crystal	symmetry	system	lab value	functional	remark	result
beryllium magnesium tin phosphide BeMgSn2P4	#121	-	-	GGA-PBEsol	-	min. optical phonon freq. at Γ (imag. as negative) 90.01 1/cm
indium copper hafnium selenide InCuHfSe3	#63	-	-	GGA-PBEsol	-	enthalpy of formation -0.81 eV atom⁻¹
HZnOF	#62	+4.5% shear, axes [100] and [010]	-	r²SCAN	-	calculated minimum vertical band gap 3.402 eV
Na3AsSe4	#121	cell parameters taken from Na3SbSe4	-	r²SCAN	without LO-TO splitting	highest Γ-point phonon frequency 279 1/cm
TiGeO4	#119	(001) biaxial strain, ε = -2%	-	PET-OMAD-S (machine-learned potential)	-	lattice thermal conductivity at 300 K, averaged over x, y and z 15.95 W/(m K); lattice contribution to the thermal conductivity normal to the c axis at 300 K 18.68 W/(m K); κ_L,c(300 K) 10.48 W/(m K); direction-averaged lattice contribution to the thermal conductivity at 300 K with every element isotopically pure 16.15 W/(m K)
calcium palladium silicide Ca2Pd2Si	#71	-	-	WC	doubtful	electronic density of states near the Fermi level (within about 0.2 eV) 0.500 states/eV per atom
Ta-W-Ni compound TaW3Ni2	#42	-	-	PBEsol+DMFT	-	largest local d moment surviving at long times in the paramagnet 0.077 μB; largest instantaneous d-electron local moment 1.094 μB; effective mass enhancement 1.092
BaTeO3	P21/m	-	volume 18.76 Å³/atom (diffraction)	PET-OMAD-S (machine-learned potential)	-	cell volume per atom 18.5 Å^3/atom